monoclinic Bi7O5F11 (space group C2) was studied in r²SCAN, where its formation enthalpy equals -2.20 eV per atom. wulfenite (PbMoO4) (space group I4_1/a) (crystal structure from r2SCAN with D4 dispersion) was studied in r²SCAN, where its electronic dielectric constant equals 4.89. Within RPBE, monoclinic NaH3Se2O6 (space group P2_1/c) (remark: it relaxed far from the starting structure) is found to have a volume per atom of 15.4 Å^3/atom. Within r²SCAN, xenotime HoPO4 is found to have a C33 of 392 GPa, a C44 of 81.4 GPa and a C66 of 19.9 GPa. Within revTPSS, β-AgI (space group P63mc) is found to have a volume per atom of 35.3 Å^3/atom. Experiment gives it a volume of 34.03 Å³/atom (diffraction). sphalerite ZnTe was studied in GGA-PBE, where its vL equals 3.67 km/s, its shear sound velocity equals 2.04 km/s and its Debye temp. equals 217 K. Experimentally, ZnTe (F-43m) has a longitudinal speed of sound of 3.8 km/s (298 K) and a Debye temperature of 223 K. calcite-type VBO3 was studied in PBE+U, where its a-axis length equals 4.663 Å and its cell length c equals 14.763 Å. In the lab, it shows a = 4.573, c = 14.32 Å (diffraction). cryolite (Na3AlF6) was studied in r2SCAN0, where its theoretical electronic band gap equals 10.82 eV.